DFT results

digallium pentatelluride (No. 12) by HSE06 → calculated E_gap 0.81 eV; vs lab value: Ga2Te5 (I4/m): smallest direct gap = 1.36 eV (film, optical absorption corrected for scattering)